Relaxed structures from a DFT study of Ir on B's site in BN (F-43m)

They can include metastable forms and reference structures, such as a clean host or a free molecule. Learned potentials proposed many of the starting structures, and made any amorphous part.

A periodic cell (B139IrN140, atomic moments summing to 1.6 μB), relaxed in r2SCAN with forces of up to 0.17 eV/Å left:
280
Lattice="0 -10.829 -7.2194 10.829 7.2194 0 7.2194 0 10.829" pbc="T T T"
N 2.764 -8.068 -6.314
N 1.117 -9.715 -6.155
N 9.716 -4.725 -6.159
B 3.631 -9.012 -5.404
B 1.822 -7.197 -5.408
B 5.416 -7.221 -5.411
B 7.199 -5.429 -5.406
B 8.969 -3.638 -5.378
B 10.859 -1.747 -5.378
N 2.75 -9.919 -4.47
N 0.911 -8.077 -4.473
N 4.522 -8.119 -4.503
N 2.718 -6.307 -4.509
N 6.31 -6.324 -4.503
N 4.518 -4.511 -4.514
N 8.082 -4.522 -4.474
N 6.317 -2.706 -4.512
N 9.932 -2.711 -4.521
B 1.815 -9.011 -3.593
B 3.614 -7.216 -3.606
B 7.216 -7.226 -3.602
B 1.81 -5.414 -3.611
B 5.413 -5.415 -3.606
B 9.013 -5.427 -3.591
B 3.618 -3.613 -3.614
B 7.204 -3.612 -3.595
B 10.827 -3.61 -3.614
B 9.024 -1.804 -3.614
B 10.831 0.021 -3.594
N 2.711 -8.113 -2.7
N 6.318 -8.125 -2.7
N 4.514 -6.317 -2.706
N 8.117 -6.325 -2.696
N 2.717 -4.52 -2.712
N 6.311 -4.512 -2.7
N 9.923 -4.514 -2.708
N 4.524 -2.714 -2.713
N 8.121 -2.706 -2.708
N 11.729 -2.703 -2.712
N 6.32 -0.904 -2.71
N 9.925 -0.899 -2.708
N 8.121 0.901 -2.71
N 11.733 0.915 -2.698
B 3.609 -9.02 -1.804
B 5.415 -7.216 -1.806
B 3.615 -5.418 -1.804
B 7.218 -5.412 -1.803
B 10.827 -5.416 -1.805
B 1.821 -3.631 -1.813
B 5.419 -3.614 -1.802
B 9.023 -3.608 -1.806
B 12.627 -3.608 -1.811
B 3.634 -1.821 -1.813
B 7.221 -1.804 -1.805
B 10.826 -1.802 -1.808
B 5.419 -0.003 -1.808
B 9.022 0 -1.806
B 12.633 0.007 -1.801
B 7.218 1.8 -1.807
B 10.828 1.809 -1.802
N 1.112 -1.115 -1.058
N 4.506 -8.113 -0.908
N 8.123 -8.124 -0.898
N 2.705 -6.312 -0.902
N 6.319 -6.31 -0.91
N 9.926 -6.318 -0.902
N 4.525 -4.524 -0.901
N 8.123 -4.51 -0.903
N 11.728 -4.511 -0.906
N 2.76 -2.76 -0.905
N 6.32 -2.708 -0.902
N 9.926 -2.705 -0.905
N 13.522 -2.704 -0.915
N 4.519 -0.908 -0.905
N 8.121 -0.902 -0.903
N 11.726 -0.898 -0.906
N 6.316 0.898 -0.904
N 9.923 0.903 -0.902
N 8.115 2.699 -0.905
N 11.733 2.706 -0.902
N 9.925 4.496 -0.902
B 5.403 -9.012 -0.016
B 3.604 -7.212 -0.002
B 7.218 -7.203 -0.014
B 5.42 -5.414 -0.002
B 9.026 -5.411 -0.001
B 12.63 -5.414 -0.003
B 3.633 -3.632 0.001
B 7.222 -3.609 0
B 10.827 -3.607 -0.003
B 14.418 -3.606 -0.02
B 1.869 -1.869 -0.012
B 5.419 -1.808 0.001
B 9.024 -1.804 -0.001
B 12.625 -1.8 -0.006
B 3.619 -0.004 0.001
B 7.218 -0.003 0
B 10.824 0.002 -0.001
B 5.411 1.797 0
B 9.018 1.801 0
B 12.632 1.806 0.002
B 7.194 3.584 0.001
B 10.826 3.601 0.002
B 8.958 5.349 0.013
N 6.308 -8.079 0.864
N 4.505 -6.305 0.898
N 8.124 -6.31 0.898
N 11.73 -6.317 0.899
N 2.707 -4.513 0.905
N 6.32 -4.511 0.903
N 9.928 -4.509 0.899
N 13.529 -4.511 0.895
N 4.52 -2.712 0.906
N 8.123 -2.707 0.902
N 11.728 -2.704 0.898
N 15.296 -2.697 0.861
N 2.723 -0.904 0.904
N 6.318 -0.904 0.904
N 9.925 -0.902 0.902
N 13.521 -0.892 0.894
N 4.514 0.899 0.907
N 8.118 0.898 0.904
N 11.724 0.906 0.901
N 6.303 2.69 0.904
N 9.919 2.701 0.906
N 8.068 4.458 0.907
N 11.729 4.498 0.903
B 7.19 -8.967 1.768
B 5.399 -7.195 1.796
B 9.027 -7.212 1.801
B 7.221 -5.411 1.803
B 10.831 -5.411 1.801
B 5.418 -3.61 1.807
B 9.026 -3.608 1.804
B 12.631 -3.607 1.799
B 16.186 -3.58 1.765
B 3.618 -1.807 1.81
B 7.221 -1.806 1.806
B 10.827 -1.803 1.803
B 14.414 -1.787 1.793
B 1.861 0.028 1.844
B 5.417 -0.004 1.809
B 9.022 -0.002 1.806
B 12.623 0.008 1.803
B 7.213 1.795 1.809
B 10.823 1.803 1.808
B 14.432 1.812 1.806
B 9.006 3.585 1.816
B 12.631 3.605 1.809
B 10.799 5.358 1.844
N 6.102 -9.713 2.543
N 8.124 -8.107 2.707
N 6.314 -6.309 2.704
N 9.934 -6.31 2.703
N 4.51 -4.509 2.708
N 8.124 -4.511 2.706
N 11.734 -4.509 2.703
N 15.326 -4.512 2.705
N 6.32 -2.708 2.71
N 9.928 -2.706 2.706
N 13.531 -2.701 2.701
N 4.518 -0.905 2.715
N 8.122 -0.904 2.709
N 11.728 -0.899 2.706
N 15.286 -0.846 2.701
N 6.316 0.897 2.713
N 9.923 0.9 2.71
N 13.518 0.919 2.707
N 8.113 2.692 2.717
N 11.724 2.706 2.713
N 9.915 4.469 2.748
N 13.535 4.512 2.708
N 11.726 6.322 2.701
Ir 7.22 -10.826 3.609
B 9.091 -8.96 3.624
B 7.221 -7.21 3.607
B 10.856 -7.195 3.609
B 5.412 -5.409 3.609
B 9.03 -5.412 3.606
B 12.64 -5.41 3.607
B 7.221 -3.61 3.61
B 10.832 -3.609 3.605
B 14.431 -3.607 3.607
B 5.418 -1.807 3.613
B 9.025 -1.806 3.61
B 12.632 -1.801 3.606
B 16.178 -1.737 3.592
B 3.629 0.001 3.63
B 7.22 -0.005 3.615
B 10.827 0 3.611
B 14.414 0.028 3.606
B 5.42 1.803 3.618
B 9.021 1.795 3.618
B 12.625 1.811 3.612
B 10.822 3.592 3.63
B 14.437 3.611 3.611
B 12.632 5.415 3.609
N 8.128 -6.313 4.51
N 11.749 -6.303 4.512
N 6.317 -4.511 4.511
N 9.932 -4.512 4.508
N 13.537 -4.512 4.513
N 4.512 -2.708 4.513
N 8.125 -2.71 4.512
N 11.735 -2.707 4.507
N 15.328 -2.706 4.509
N 6.32 -0.906 4.518
N 9.928 -0.905 4.512
N 13.533 -0.896 4.508
N 17.146 -0.886 4.51
N 4.523 0.903 4.526
N 8.121 0.896 4.519
N 11.729 0.902 4.514
N 15.336 0.912 4.513
N 9.924 2.694 4.526
N 13.533 2.711 4.513
N 11.73 4.511 4.515
N 13.537 6.316 4.513
B 7.221 -5.416 5.41
B 10.838 -5.408 5.413
B 5.414 -3.609 5.414
B 9.029 -3.614 5.408
B 12.637 -3.608 5.413
B 7.222 -1.809 5.416
B 10.836 -1.807 5.408
B 14.434 -1.802 5.413
B 5.419 -0.002 5.422
B 9.026 -0.005 5.418
B 12.637 0.001 5.41
B 16.242 0.009 5.415
B 7.221 1.801 5.421
B 10.828 1.799 5.421
B 14.438 1.81 5.415
B 9.024 3.603 5.422
B 12.633 3.611 5.417
B 14.438 5.413 5.415
N 8.126 -4.522 6.305
N 6.318 -2.71 6.316
N 9.936 -2.715 6.307
N 8.126 -0.908 6.319
N 11.743 -0.904 6.306
N 15.342 -0.901 6.313
N 6.318 0.902 6.323
N 9.928 0.897 6.321
N 13.538 0.904 6.314
N 17.145 0.908 6.318
N 11.732 2.706 6.318
N 15.341 2.71 6.317
N 13.536 4.513 6.317
N 15.339 6.316 6.317
B 7.223 -3.629 7.201
B 9.038 -1.819 7.202
B 12.64 -1.806 7.214
B 7.221 -0.002 7.226
B 10.849 -0.006 7.204
B 14.44 0 7.217
B 9.025 1.801 7.225
B 12.638 1.805 7.218
B 16.242 1.806 7.218
B 10.829 3.609 7.219
B 14.439 3.611 7.219
B 16.244 5.414 7.222
N 8.132 -2.75 8.083
N 6.322 -0.898 8.129
N 9.97 -0.914 8.084
N 8.118 0.895 8.132
N 11.739 0.901 8.117
N 9.928 2.706 8.123
N 13.538 2.707 8.12
N 17.144 2.704 8.118
N 15.34 4.512 8.122
B 7.247 -1.862 8.987
B 9.082 -0.031 8.988
B 10.838 1.804 9.021
B 12.634 3.609 9.02
B 16.241 3.602 9.022
B 14.431 5.414 9.02
N 9.943 0.901 9.927
N 11.738 2.709 9.923
N 13.532 4.508 9.922

A periodic cell (B139IrN140, charge +2), relaxed in r2SCAN with forces of up to 0.10 eV/Å left:
280
Lattice="0 -10.829 -7.2194 10.829 7.2194 0 7.2194 0 10.829" pbc="T T T"
N 2.742 -8.088 -6.31
N 1.068 -9.761 -6.151
N 9.762 -4.675 -6.152
B 3.634 -9.016 -5.403
B 1.816 -7.195 -5.405
B 5.416 -7.22 -5.412
B 7.196 -5.423 -5.404
B 8.954 -3.606 -5.344
B 10.827 -1.733 -5.344
N 2.741 -9.921 -4.476
N 0.908 -8.087 -4.478
N 4.519 -8.12 -4.506
N 2.713 -6.31 -4.509
N 6.312 -6.32 -4.506
N 4.516 -4.51 -4.512
N 8.089 -4.518 -4.478
N 6.316 -2.705 -4.511
N 9.926 -2.706 -4.508
B 1.813 -9.013 -3.584
B 3.613 -7.216 -3.606
B 7.218 -7.223 -3.604
B 1.807 -5.413 -3.609
B 5.411 -5.413 -3.606
B 9.015 -5.424 -3.583
B 3.615 -3.611 -3.613
B 7.199 -3.604 -3.587
B 10.827 -3.609 -3.593
B 9.014 -1.793 -3.594
B 10.824 0.023 -3.587
N 2.709 -8.116 -2.7
N 6.319 -8.123 -2.703
N 4.513 -6.316 -2.706
N 8.12 -6.32 -2.698
N 2.713 -4.517 -2.709
N 6.311 -4.51 -2.7
N 9.925 -4.513 -2.704
N 4.52 -2.71 -2.71
N 8.12 -2.704 -2.702
N 11.73 -2.705 -2.707
N 6.317 -0.901 -2.706
N 9.924 -0.897 -2.703
N 8.12 0.903 -2.707
N 11.731 0.913 -2.697
B 3.609 -9.022 -1.803
B 5.416 -7.216 -1.807
B 3.613 -5.418 -1.803
B 7.218 -5.41 -1.801
B 10.83 -5.416 -1.798
B 1.815 -3.633 -1.813
B 5.418 -3.61 -1.799
B 9.023 -3.606 -1.797
B 12.629 -3.612 -1.803
B 3.635 -1.814 -1.813
B 7.219 -1.801 -1.798
B 10.824 -1.801 -1.798
B 5.42 0.001 -1.806
B 9.019 0.003 -1.799
B 12.632 0.005 -1.797
B 7.217 1.801 -1.806
B 10.825 1.806 -1.8
N 1.067 -1.067 -1.066
N 4.509 -8.116 -0.906
N 8.125 -8.122 -0.902
N 2.706 -6.313 -0.9
N 6.318 -6.31 -0.908
N 9.928 -6.317 -0.901
N 4.519 -4.518 -0.9
N 8.123 -4.51 -0.901
N 11.73 -4.512 -0.902
N 2.741 -2.74 -0.907
N 6.318 -2.706 -0.899
N 9.926 -2.705 -0.901
N 13.527 -2.706 -0.911
N 4.515 -0.904 -0.902
N 8.121 -0.9 -0.899
N 11.728 -0.899 -0.902
N 6.316 0.901 -0.902
N 9.924 0.904 -0.9
N 8.118 2.703 -0.903
N 11.732 2.709 -0.9
N 9.926 4.508 -0.901
B 5.406 -9.014 -0.022
B 3.606 -7.214 0
B 7.225 -7.198 -0.019
B 5.42 -5.411 0
B 9.028 -5.409 0
B 12.631 -5.417 -0.002
B 3.631 -3.629 0.007
B 7.222 -3.607 0.003
B 10.828 -3.607 0.001
B 14.416 -3.613 -0.021
B 1.875 -1.875 0.003
B 5.422 -1.807 0.005
B 9.023 -1.803 0.004
B 12.625 -1.803 -0.002
Ir 0 0.001 0.002
B 3.626 -0.002 0.001
B 7.22 -0.001 0.003
B 10.825 0 0.003
B 5.416 1.8 -0.001
B 9.02 1.799 0.002
B 12.633 1.802 0.005
B 7.197 3.587 -0.003
B 10.827 3.595 0.003
B 8.953 5.345 -0.001
N 6.311 -8.088 0.871
N 4.509 -6.309 0.901
N 8.125 -6.313 0.901
N 11.732 -6.317 0.901
N 2.708 -4.513 0.906
N 6.319 -4.512 0.905
N 9.928 -4.51 0.902
N 13.533 -4.513 0.899
N 4.516 -2.71 0.906
N 8.122 -2.707 0.904
N 11.73 -2.706 0.902
N 15.307 -2.701 0.869
N 2.711 -0.903 0.904
N 6.318 -0.903 0.905
N 9.926 -0.901 0.903
N 13.528 -0.897 0.899
N 4.512 0.901 0.906
N 8.12 0.902 0.905
N 11.728 0.905 0.904
N 6.308 2.697 0.905
N 9.923 2.706 0.906
N 8.088 4.478 0.91
N 11.73 4.51 0.904
B 7.222 -8.955 1.736
B 16.174 -3.611 1.735
B 5.405 -7.194 1.796
B 9.036 -7.205 1.795
B 7.223 -5.408 1.804
B 10.832 -5.409 1.801
B 5.42 -3.61 1.81
B 9.026 -3.607 1.805
B 12.628 -3.609 1.801
B 3.625 -1.816 1.817
B 7.222 -1.806 1.807
B 10.827 -1.804 1.805
B 14.413 -1.793 1.794
B 5.421 -0.005 1.809
B 9.024 -0.003 1.807
B 12.626 0.004 1.806
B 7.217 1.796 1.808
B 10.827 1.8 1.809
B 14.437 1.809 1.809
B 9.013 3.584 1.817
B 12.642 3.597 1.817
B 1.875 -0.002 1.877
B 10.829 5.345 1.877
N 6.154 -9.764 2.545
N 8.123 -8.118 2.708
N 6.316 -6.315 2.706
N 9.932 -6.313 2.705
N 4.512 -4.512 2.709
N 8.124 -4.511 2.707
N 11.733 -4.51 2.705
N 15.337 -4.511 2.707
N 6.319 -2.709 2.71
N 9.928 -2.707 2.707
N 13.535 -2.704 2.704
N 4.516 -0.905 2.713
N 8.122 -0.903 2.709
N 11.731 -0.901 2.707
N 15.308 -0.868 2.701
N 6.316 0.899 2.711
N 9.926 0.902 2.709
N 13.527 0.912 2.708
N 8.118 2.699 2.714
N 11.73 2.707 2.712
N 9.919 4.479 2.743
N 13.537 4.511 2.711
N 11.73 6.318 2.712
B 9.095 -8.954 3.608
B 7.22 -7.203 3.608
B 10.852 -7.197 3.606
B 5.413 -5.409 3.611
B 9.028 -5.409 3.606
B 12.635 -5.41 3.606
B 7.221 -3.609 3.609
B 10.83 -3.608 3.606
B 14.424 -3.607 3.608
B 5.42 -1.81 3.613
B 9.026 -1.805 3.608
B 12.629 -1.801 3.608
B 16.174 -1.734 3.611
B 3.632 -0.005 3.633
B 7.221 -0.004 3.611
B 10.829 0 3.61
B 14.417 0.024 3.612
B 5.422 1.803 3.615
B 9.025 1.796 3.615
B 12.631 1.807 3.614
B 10.831 3.588 3.634
B 14.442 3.606 3.615
B 12.643 5.404 3.625
N 8.124 -6.317 4.511
N 11.742 -6.308 4.513
N 6.317 -4.513 4.511
N 9.93 -4.513 4.509
N 13.538 -4.51 4.513
N 4.512 -2.709 4.513
N 8.123 -2.709 4.512
N 11.734 -2.707 4.509
N 15.338 -2.706 4.511
N 6.319 -0.905 4.515
N 9.928 -0.903 4.512
N 13.536 -0.898 4.511
N 17.146 -0.897 4.512
N 4.521 0.902 4.523
N 8.122 0.899 4.516
N 11.732 0.903 4.513
N 15.338 0.907 4.514
N 9.927 2.698 4.522
N 13.536 2.709 4.514
N 11.733 4.509 4.517
N 13.538 6.314 4.516
B 7.217 -5.414 5.411
B 10.834 -5.407 5.413
B 5.412 -3.613 5.412
B 9.027 -3.613 5.406
B 12.631 -3.606 5.414
B 7.22 -1.809 5.409
B 10.834 -1.805 5.407
B 14.426 -1.793 5.423
B 5.419 -0.004 5.416
B 9.028 -0.002 5.41
B 12.636 0.004 5.412
B 16.233 0.015 5.424
B 7.224 1.804 5.412
B 10.833 1.802 5.417
B 14.436 1.809 5.417
B 9.028 3.608 5.419
B 12.636 3.607 5.42
B 14.439 5.408 5.416
N 8.123 -4.521 6.308
N 6.316 -2.712 6.314
N 9.933 -2.712 6.309
N 8.125 -0.906 6.317
N 11.741 -0.902 6.308
N 15.339 -0.899 6.318
N 6.319 0.903 6.32
N 9.931 0.901 6.317
N 13.538 0.904 6.317
N 17.144 0.906 6.32
N 11.733 2.707 6.319
N 15.34 2.708 6.318
N 13.536 4.511 6.318
N 15.339 6.314 6.315
B 7.216 -3.632 7.197
B 9.036 -1.816 7.194
B 12.638 -1.802 7.218
B 7.222 -0.002 7.205
B 10.853 0.002 7.199
B 14.435 0.005 7.223
B 9.036 1.813 7.207
B 12.638 1.807 7.218
B 16.237 1.805 7.22
B 10.834 3.613 7.216
B 14.435 3.606 7.216
B 16.234 5.403 7.206
N 8.129 -2.741 8.089
N 6.318 -0.903 8.118
N 9.961 -0.91 8.089
N 8.123 0.901 8.12
N 11.736 0.904 8.12
N 9.93 2.708 8.121
N 13.537 2.707 8.121
N 17.143 2.705 8.12
N 15.339 4.51 8.121
B 7.218 -1.876 8.955
B 9.095 0 8.956
B 10.844 1.813 9.014
B 12.634 3.61 9.019
B 16.232 3.596 9.016
B 14.425 5.405 9.014
N 9.931 0.901 9.928
N 11.735 2.709 9.925
N 13.534 4.51 9.925

A periodic cell (B139IrN140, charge -2, atomic moments summing to 1.5 μB), relaxed in r2SCAN with forces of up to 0.14 eV/Å left:
280
Lattice="0 -10.829 -7.2194 10.829 7.2194 0 7.2194 0 10.829" pbc="T T T"
N 2.758 -8.076 -6.311
N 1.101 -9.733 -6.122
N 9.732 -4.711 -6.121
B 3.623 -9.019 -5.401
B 1.817 -7.207 -5.407
B 5.417 -7.222 -5.409
B 7.209 -5.423 -5.403
B 9.003 -3.636 -5.4
B 10.856 -1.782 -5.4
N 2.754 -9.921 -4.462
N 0.908 -8.072 -4.468
N 4.523 -8.119 -4.501
N 2.72 -6.308 -4.51
N 6.311 -6.325 -4.502
N 4.521 -4.513 -4.516
N 8.076 -4.519 -4.466
N 6.317 -2.707 -4.514
N 9.927 -2.708 -4.503
B 1.812 -9.012 -3.6
B 3.615 -7.216 -3.607
B 7.217 -7.225 -3.601
B 1.813 -5.415 -3.614
B 5.416 -5.416 -3.608
B 9.013 -5.426 -3.596
B 3.621 -3.615 -3.617
B 7.206 -3.615 -3.598
B 10.826 -3.609 -3.615
B 9.029 -1.808 -3.616
B 10.834 0.02 -3.597
N 2.711 -8.11 -2.7
N 6.318 -8.124 -2.701
N 4.515 -6.316 -2.708
N 8.116 -6.326 -2.694
N 2.722 -4.523 -2.717
N 6.311 -4.513 -2.699
N 9.921 -4.516 -2.702
N 4.53 -2.718 -2.718
N 8.119 -2.706 -2.704
N 11.727 -2.701 -2.707
N 6.321 -0.905 -2.711
N 9.923 -0.895 -2.704
N 8.12 0.902 -2.71
N 11.733 0.919 -2.697
B 3.606 -9.017 -1.806
B 5.414 -7.215 -1.808
B 3.617 -5.417 -1.808
B 7.217 -5.413 -1.806
B 10.825 -5.416 -1.806
B 1.825 -3.625 -1.814
B 5.419 -3.617 -1.806
B 9.023 -3.61 -1.808
B 12.625 -3.605 -1.814
B 3.631 -1.826 -1.815
B 7.221 -1.806 -1.807
B 10.826 -1.8 -1.811
B 5.416 -0.006 -1.807
B 9.023 0.002 -1.807
B 12.633 0.011 -1.804
B 7.219 1.802 -1.806
B 10.831 1.814 -1.803
N 1.151 -1.154 -1.105
N 4.503 -8.108 -0.914
N 8.123 -8.124 -0.902
N 2.705 -6.309 -0.904
N 6.319 -6.305 -0.915
N 9.925 -6.321 -0.899
N 4.53 -4.527 -0.904
N 8.122 -4.511 -0.902
N 11.726 -4.511 -0.904
N 2.776 -2.773 -0.908
N 6.32 -2.709 -0.902
N 9.924 -2.704 -0.904
N 13.516 -2.701 -0.92
N 4.522 -0.911 -0.906
N 8.121 -0.902 -0.902
N 11.724 -0.894 -0.906
N 6.317 0.897 -0.902
N 9.922 0.906 -0.902
N 8.116 2.7 -0.903
N 11.734 2.707 -0.904
N 9.929 4.495 -0.9
B 5.401 -9.009 -0.016
B 3.602 -7.208 -0.006
B 7.214 -7.202 -0.02
B 5.418 -5.415 -0.007
B 9.024 -5.415 0
B 12.631 -5.414 -0.002
B 3.633 -3.633 -0.006
B 7.22 -3.611 -0.001
B 10.827 -3.608 -0.004
B 14.415 -3.6 -0.024
B 1.837 -1.84 -0.016
B 5.415 -1.809 0
B 9.023 -1.804 -0.002
B 12.624 -1.796 -0.01
B 3.611 -0.008 0.003
B 7.217 -0.002 0.001
B 10.824 0.007 -0.003
B 5.409 1.797 0.004
B 9.02 1.807 0.003
B 12.631 1.814 -0.001
B 7.202 3.591 0.006
B 10.83 3.612 0.004
B 8.995 5.385 0.034
N 6.306 -8.063 0.845
N 15.281 -2.694 0.842
N 4.502 -6.3 0.892
N 8.124 -6.311 0.897
N 11.73 -6.319 0.9
N 2.707 -4.514 0.903
N 6.32 -4.512 0.901
N 9.928 -4.51 0.9
N 13.527 -4.511 0.894
N 4.522 -2.714 0.905
N 8.123 -2.707 0.902
N 11.727 -2.703 0.897
N 2.729 -0.907 0.905
N 6.319 -0.905 0.905
N 9.924 -0.9 0.901
N 13.516 -0.886 0.889
N 4.516 0.899 0.909
N 8.118 0.899 0.906
N 11.722 0.909 0.9
N 6.305 2.691 0.907
N 9.918 2.702 0.908
N 8.072 4.463 0.911
N 11.73 4.491 0.905
B 7.178 -8.985 1.775
B 5.394 -7.198 1.792
B 9.02 -7.222 1.808
B 7.219 -5.416 1.802
B 10.831 -5.415 1.803
B 5.415 -3.61 1.804
B 9.026 -3.611 1.803
B 12.635 -3.605 1.799
B 16.202 -3.567 1.774
B 3.611 -1.802 1.802
B 7.219 -1.807 1.806
B 10.828 -1.802 1.801
B 14.418 -1.781 1.79
B 1.824 0.023 1.822
B 5.412 -0.004 1.81
B 9.021 -0.001 1.806
B 12.623 0.013 1.799
B 7.213 1.797 1.811
B 10.822 1.81 1.807
B 14.428 1.815 1.801
B 9.012 3.595 1.819
B 12.624 3.611 1.802
B 10.802 5.393 1.822
N 6.057 -9.666 2.487
N 8.119 -8.106 2.706
N 6.311 -6.308 2.701
N 9.934 -6.312 2.704
N 4.508 -4.508 2.706
N 8.125 -4.512 2.705
N 11.735 -4.51 2.702
N 15.323 -4.507 2.706
N 6.32 -2.71 2.709
N 9.928 -2.707 2.704
N 13.529 -2.699 2.698
N 4.52 -0.906 2.716
N 8.122 -0.906 2.709
N 11.727 -0.898 2.703
N 15.271 -0.829 2.697
N 6.317 0.896 2.715
N 9.922 0.899 2.71
N 13.512 0.926 2.704
N 8.113 2.692 2.719
N 11.722 2.705 2.715
N 13.533 4.513 2.708
N 11.726 6.319 2.72
N 9.916 4.463 2.758
B 9.055 -8.998 3.643
B 7.217 -7.219 3.607
B 10.85 -7.205 3.614
B 5.411 -5.413 3.606
B 9.029 -5.419 3.606
B 12.644 -5.411 3.609
B 7.222 -3.613 3.608
B 10.836 -3.611 3.604
B 14.44 -3.604 3.607
B 5.415 -1.806 3.613
B 9.027 -1.808 3.609
B 12.637 -1.801 3.603
B 16.205 -1.765 3.586
B 3.625 0.005 3.629
B 7.219 -0.005 3.616
B 10.828 0 3.609
B 14.411 0.03 3.598
B 5.419 1.804 3.62
B 9.02 1.797 3.619
B 12.622 1.814 3.608
B 10.817 3.593 3.628
B 14.433 3.614 3.607
B 12.625 5.42 3.609
N 8.127 -6.314 4.508
N 11.748 -6.306 4.512
N 6.317 -4.512 4.508
N 9.935 -4.514 4.504
N 13.537 -4.512 4.512
N 4.51 -2.708 4.511
N 8.126 -2.712 4.508
N 11.737 -2.708 4.503
N 15.32 -2.703 4.508
N 6.32 -0.907 4.516
N 9.93 -0.907 4.509
N 13.53 -0.893 4.506
N 17.144 -0.878 4.509
N 4.524 0.904 4.528
N 8.121 0.895 4.517
N 11.728 0.902 4.512
N 15.333 0.916 4.51
N 9.923 2.69 4.529
N 13.531 2.712 4.513
N 11.728 4.507 4.52
N 13.536 6.316 4.517
B 7.223 -5.421 5.407
B 10.84 -5.412 5.412
B 5.414 -3.61 5.412
B 9.033 -3.618 5.405
B 12.643 -3.61 5.41
B 7.223 -1.81 5.417
B 10.84 -1.81 5.405
B 14.44 -1.807 5.404
B 5.418 0.001 5.423
B 9.027 -0.007 5.419
B 12.639 -0.001 5.406
B 16.247 0.005 5.406
B 7.22 1.801 5.423
B 10.826 1.797 5.421
B 14.438 1.81 5.412
B 9.021 3.601 5.422
B 12.63 3.611 5.417
B 14.437 5.415 5.415
N 8.128 -4.527 6.298
N 6.318 -2.714 6.309
N 9.941 -2.719 6.299
N 8.129 -0.911 6.312
N 11.749 -0.906 6.299
N 15.342 -0.901 6.312
N 6.316 0.904 6.317
N 9.933 0.894 6.315
N 13.539 0.903 6.313
N 17.145 0.911 6.318
N 11.731 2.703 6.32
N 15.339 2.711 6.316
N 13.535 4.511 6.319
N 15.337 6.316 6.312
B 7.228 -3.63 7.198
B 9.041 -1.822 7.201
B 12.643 -1.81 7.211
B 7.222 -0.003 7.225
B 10.851 -0.013 7.2
B 14.443 -0.003 7.213
B 9.02 1.793 7.225
B 12.637 1.802 7.219
B 16.244 1.807 7.218
B 10.826 3.603 7.223
B 14.442 3.613 7.222
B 16.249 5.419 7.222
N 8.135 -2.764 8.065
N 6.32 -0.901 8.109
N 9.985 -0.918 8.067
N 8.121 0.895 8.111
N 11.741 0.898 8.116
N 9.927 2.701 8.124
N 13.538 2.706 8.12
N 17.145 2.704 8.117
N 15.342 4.514 8.123
B 7.261 -1.845 8.997
B 9.064 -0.046 8.998
B 10.83 1.794 9.029
B 12.635 3.607 9.024
B 16.249 3.611 9.028
B 14.439 5.421 9.027
N 9.945 0.894 9.928
N 11.738 2.706 9.925
N 13.532 4.508 9.924
Ir 7.209 0.014 10.741
